{"formula": "Sc4SnC2Bi", "sg": "P-6m2, hexagonal", "xc": "r²SCAN", "visible light transmission (VLT) through a 10 nm film [%]": 29}
{"formula": "Sn2ZnIrSr", "sg": "P4/nmm, tetragonal", "xc": "r²SCAN", "electric field gradient Vzz at Ir [×10²¹ V/m²]": -5.87, "quadrupole asymmetry parameter for iridium": 0.00}
{"formula": "BiBaO3", "sg": "R-3, rhombohedral", "xc": "r²SCAN", "magnitude of the Bi quadrupole coupling constant [MHz]": 70.1, "highest Bi NQR frequency [MHz]": 11.7}
{"formula": "GaRuO4", "sg": "P21/c", "case": "neutral Ru vacancy, Ru-rich", "xc": "r²SCAN", "remark": "ends as Ga on Ru's site, 4.6 Å from a vacancy of Ga", "Δμ_tot [μ_B]": 4}
{"formula": "Al14Ca11O32", "sg": "C2, monoclinic", "case": "O self-interstitial, defect formation energy minimized over growth conditions", "xc": "r²SCAN with HSE06 band edges", "defect formation energy at the valence band maximum (q = +1) [eV]": 0.79}
{"formula": "Au4In3Si", "sg": "Pmm2", "xc": "r²SCAN", "quadrupole asymmetry parameter for silicon": 0.16}
{"formula": "ScLaSb", "sg": "I4/mmm, tetragonal", "xc": "r²SCAN+rVV10", "magnetization M [μ_B/atom]": 0.60}
{"formula": "Y3Mg3IrZn2", "sg": "P-62m", "xc": "r²SCAN", "electric field gradient Vzz at Ir [×10²¹ V/m²]": 1.61, "quadrupole asymmetry parameter for iridium": 0.00, "magnitude of the Ir quadrupole coupling constant [MHz]": 31.7, "highest Ir NQR frequency [MHz]": 15.8}
{"formula": "ScCuSrS3", "sg": "Cmcm, orthorhombic", "case": "hole carriers", "xc": "HSE06 + SOC", "300 K Seebeck coefficient when doped to 1e+18 carriers per cubic centimeter [μV/K]": 479, "300 K Seebeck coefficient when doped to 1e+19 carriers per cubic centimeter [μV/K]": 288, "300 K Seebeck coefficient when doped to 1e+20 carriers per cubic centimeter [μV/K]": 139, "300 K Seebeck coefficient when doped to 1e+21 carriers per cubic centimeter [μV/K]": 55}
{"formula": "tetragonal InAgSe2", "xc": "GW (G₀W₀@r²SCAN)", "calculated minimum direct band gap [eV]": 1.05, "calculated band gap with SOC [eV]": 1.02, "calculated direct band gap with SOC [eV]": 1.02, "measured": "band gap = 1.24 eV (chalcopyrite), band gap = 1.19 eV (optical transmission edge)"}
{"formula": "FeSr3SbO7", "sg": "I4mm, tetragonal", "xc": "r²SCAN + SOC", "magnetocrystalline anisotropy energy per unit volume [MJ/m³]": -0.022, "magneto-crystalline anisotropy energy E_MCA [meV per magnetic atom]": -0.022}
{"formula": "LiHfAu", "sg": "P4/nmm", "xc": "r²SCAN", "quadrupole asymmetry parameter for gold": 0.00, "magnitude of the Au quadrupole coupling constant [MHz]": 195, "highest Au NQR frequency [MHz]": 97.7}
{"formula": "GaMnTlF6", "sg": "P312, trigonal", "xc": "r²SCAN + SOC", "mL(Mn) with spins along the c direction [μ_B]": 0.002, "m_orb(Mn) for M ∥ [1 −1 0] [μ_B]": 0.002}
{"formula": "CaMnTiP3O12", "sg": "Cc, monoclinic", "case": "at a temperature of 300 K", "xc": "r²SCAN+U", "κph [W m⁻¹ K⁻¹]": 1.6, "kL (no isotope scattering) [W m⁻¹ K⁻¹]": 1.6, "lattice contribution to the thermal conductivity with 100 nm grains [W m⁻¹ K⁻¹]": 1.5, "phononic thermal diffusivity [mm²/s]": 0.74, "heat-capacity-weighted anharmonic linewidth-to-frequency ratio in percent": 4.0}
{"formula": "vertical BiClTe/In2Se3-oct heterostructure of monolayers", "xc": "r²SCAN+rVV10 with HSE06 band edges", "remark": "this method failed a lab check: barrier for holes", "VBO (In2Se3-oct relative to BiClTe) [eV]": -0.884}
{"formula": "NaSr3Be3B3O9F4", "sg": "R3m, rhombohedral", "xc": "r²SCAN", "rms thermal displacement of Na atoms parallel to c at 298 K [Å]": 0.098, "r.m.s. amplitude of thermal vibration of Na transverse to the c-axis at T = 298 K [Å]": 0.157, "rms thermal displacement of Sr atoms parallel to c at 298 K [Å]": 0.092, "r.m.s. amplitude of thermal vibration of Sr transverse to the c-axis at T = 298 K [Å]": 0.098, "rms thermal displacement of Be atoms parallel to c at 298 K [Å]": 0.089, "r.m.s. amplitude of thermal vibration of Be transverse to the c-axis at T = 298 K [Å]": 0.085}
{"formula": "HgAgSbSe2", "sg": "P2_1/m, monoclinic", "xc": "r²SCAN + SOC", "remark": "The undoped crystal's own electrons and holes change the coefficient by 10 μV/K or more up to 10¹⁸ per cm³ at 300 K, up to 10¹⁹ at 600 K and up to 10²⁰ at 900 K, and the second set's often at heavier doping and lower temperature too. Those values, of which some even have their sign reversed, hang on the gap, and on giving electrons and holes the same relaxation time. r2SCAN usually makes a gap too narrow. HSE06 gives these bands a gap of 0.33 eV", "Seebeck coeff. (intrinsic, 3rd most conductive direction, 600 K) [μV/K]": 120, "Seebeck coeff. (intrinsic, 3rd most conductive direction, 900 K) [μV/K]": 93}
{"formula": "VCu2RbS4", "sg": "Ama2, orthorhombic", "case": "substitutional F on the S site, Wyckoff 4b, (x, y, z) = (0.25, 0.3, 0.51)", "xc": "r²SCAN with HSE06 band edges", "remark": "further charges may be stable", "(0/-) acceptor level above the valence band [eV]": 1.77, "(0/-) acceptor level below the conduction band [eV]": 0.38}
{"formula": "MnP4", "sg": "Cc, monoclinic", "case": "substitutional O on the P site, 4a site (0.2, 0.25, 0.44), most favorable growth conditions for the defect", "xc": "r²SCAN with HSE06 band edges", "midgap formation energy [eV]": 2.74}
{"formula": "WVCa2O6", "sg": "I4/m, tetragonal", "xc": "r²SCAN+U shifted to the HSE06 gap", "refractive index at 589 nm (E ⊥ c)": 2.84, "refractive index nc at 589 nm": 5.60}
{"formula": "IrSrO3", "sg": "C2/c, monoclinic", "xc": "r²SCAN", "magnitude of the Ir spin magnetic moment with spin-orbit coupling [μ_B]": 0.21, "spin contribution to the total magnetic moment with SOC [μB per formula unit]": 0.44}
{"formula": "SrAu2F8", "sg": "I-4", "xc": "r²SCAN", "rms thermal displacement of Sr atoms parallel to c at 298 K [Å]": 0.145, "r.m.s. amplitude of thermal vibration of Sr transverse to the c-axis at T = 298 K [Å]": 0.128, "rms thermal displacement of Au atoms parallel to c at 298 K [Å]": 0.125, "r.m.s. amplitude of thermal vibration of Au transverse to the c-axis at T = 298 K [Å]": 0.128, "rms thermal displacement of F atoms parallel to c at 298 K [Å]": 0.182, "r.m.s. amplitude of thermal vibration of F transverse to the c-axis at T = 298 K [Å]": 0.168}
{"formula": "LaPt2CuAl", "sg": "I-4m2", "xc": "r²SCAN", "electric field gradient Vzz at Pt [×10²¹ V/m²]": -21.2, "quadrupole asymmetry parameter for platinum": 0.21}
{"formula": "amorphous Fe55B23Ta15Ga7", "xc": "r²SCAN", "remark": "a learned potential made the glass; the density missed its lab check", "modulus of elasticity [GPa]": 152.032, "mean coordination by solid-angle shells": 11.790, "mean bond length by solid-angle shells [Å]": 2.528}